2H-ScCuO₂ (space group P6₃/mmc), +1.2% biaxial strain parallel to (101̄0); optB88-vdW; computed minimum vertical band gap: 2.412 eV; vs experiment: unstrained ScCuO2 (3-layer polytype, R-3m): optical gap = 3.88 eV (powder, UV-vis absorption spectra)
zinc-blende SiC, uniaxial [001] strain of -0.5%; PBE; V/N: 10.5 A^3/atom; vs experiment: unstrained SiC (F-43m): volume = 10.35 Å³/atom (diffraction)
HfTiSe4 (space group P-4m2), at 2 GPa; PBEsol; (V − V0)/V0: -2.149 %
TiMoN2 (space group P-3m1); RPBE; bulk modulus B: 293 GPa
CdCl2 (space group Fm-3m); PBE+D3(BJ); E − E(R3̄m): 199.4 meV per atom
Na3As-type Na₃Sb, uniaxial [11̄00] strain of +2%; vdW-DF-cx; total energy per atom referenced to zero strain: 1.119 meV per atom; uniaxial stress (tension positive): 0.687 GPa
CsCuF₂ (space group R3̄m); r²SCAN+D3(BJ); average electron effective mass: 0.52 m_0
GeSi₃C₄ (space group P3m1), using the PbSi₃C₄ cell parameters; GFN1-xTB (tight binding); bulk modulus B: 131 GPa